Computed values

When tetragonal HfCrN (space group P4/nmm) (uniaxial strain ε = -1% along [001]) is calculated with PBEsol, the density of states within about 0.2 eV of the Fermi level is 0.543 states/eV per atom, the energy relative to the unstrained cell is 1.655 meV/atom and the uniaxial stress, positive in tension is -4.303 GPa.
When hexagonal AlB2 (space group P6/mmm) (uniaxial strain ε = +3% along [11-20]) is calculated with HSE06, the volume is 8.7 Å³/atom.
Experiment gives unstrained WS2 (R3m) a volume of 17.74 Å³/atom (diffraction). We ran GFN1-xTB (tight binding) on 3R-WS2 (space group R3m) (uniaxial strain ε = +0.5% along [1-100]) (remark: doubtful: it relaxed to a cell whose proportions differ from the given one's by over 8%) and found that its volume is 17.0 Å³/atom.
We ran vdW-DF-cx on tetragonal NaFeP (space group P4/nmm) (pressurized to 3 GPa) and found that its volume is 15.2 Å³/atom.
We ran LDA on triclinic C10H16N2O2 (space group P-1) (pressurized to 1 GPa) and found that its computed band gap is 2.99 eV.
When tetragonal Ti2Cu3 (space group P4/nmm) (+2.4% (001) biaxial strain) is calculated with EAM (force field), the energy relative to the unstrained cell is 3.437 meV/atom and the mean in-plane stress, positive in tension is 1.680 GPa.
We ran r2SCAN on tetragonal Ag5Sn2 (space group P4/mmm) (remark: doubtful: it relaxed to a cell whose proportions differ from the given one's by over 8%) and found that its formation energy is 0.10 eV/atom.
We ran PBEsol on rhombohedral Al4NAs2Sb (space group R3m) and found that its formation energy is -0.24 eV/atom.
We ran HSE06 on orthorhombic Sb4SeTe5 (space group Imm2) (pressurized to 3 GPa) and found that its computed band gap is 0.00 eV.
We ran r2SCAN on rhombohedral Pb3Si13 (space group R3m) (pressurized to 6 GPa) and found that its volume is 21.7 Å³/atom.
When tetragonal CrMoN2 (space group P4/mmm) (pressurized to 6 GPa) is calculated with PBEsol+SOC, the density of states within about 0.2 eV of the Fermi level is 0.725 states/eV per atom, the largest spin moment on one atom is 2.202 μB and the largest orbital moment on one atom, in size is 0.035 μB.
We ran PET-MAD-S 1.6 (machine-learned potential) on tetragonal MgCd2WN4 (space group I-42m) and found that its lowest optical phonon at the zone centre (negative if imaginary) is 114.6 cm⁻¹.
When Ti4CoIr8Al3 (space group P4/mmm) (at 8 GPa) is calculated with HSE06, the computed band gap is 0.00 eV.
We ran HLE16 on KAg3ZnC6N6 (space group P312) (on the lattice of KAg3CdC6N6) and found that its computed band gap is 4.74 eV.
We ran BEEF-vdW on Ru5Sn2Si (space group Fmmm) (on the lattice of Fe5Sn2Si) and found that its density of states within about 0.4 eV of the Fermi level is 0.777 states/eV per atom.
When tetragonal Mn2Fe4SiGe (space group P4/mmm) is calculated with r2SCAN (remark: doubtful: it relaxed to a cell whose proportions differ from the given one's by over 8%), the transverse speed of sound in a polycrystal is 2.982 km/s and the elastic Debye temperature is 437.7 K.
We ran PET-OMat-S (machine-learned potential) on tetragonal AuHg2AlSe4 (space group I-42m) and found that its bulk modulus is 49 GPa.
When tetragonal SrCaMgAl7 (space group P-4m2) (pressurized to 8 GPa) is calculated with PBEsol, the density of states within about 0.4 eV of the Fermi level is 0.259 states/eV per atom.
We ran SevenNet-0 (machine-learned potential) on orthorhombic Sr2NiF6 (space group Cmce) (remark: without LO-TO splitting) and found that its highest zone-center phonon frequency is 469 cm-1.
When triclinic Ti2VTe4 (space group P-1) is calculated with PBEsol, the density of states within about 0.4 eV of the Fermi level is 0.744 states/eV per atom and the largest spin moment on one atom is 1.858 μB.
When Nb2SB MAX phase is calculated with PBEsol, the volume is 13.8 Å³/atom.
We ran r2SCAN on rhombohedral Sb4Te3 (space group R-3m) (-4.5% [11-20] uniaxial strain, lateral dimensions fixed) and found that its mean distance to the nearest neighbour is 2.967 Å, its shortest distance from Sb to its first shell of neighbours is 2.877 Å and its longest distance from Sb to its first shell of neighbours is 3.161 Å.
When kotulskite (PdTe) is calculated with rSCAN, the density of states within about 0.2 eV of the Fermi level is 0.516 states/eV per atom and the mean Fermi velocity is 5.803 10⁵ m/s.
We ran r2SCAN on orthorhombic Ti2VSi3 (space group Amm2) (-0.5% (010) biaxial strain) and found that its computed band gap is 0.00 eV.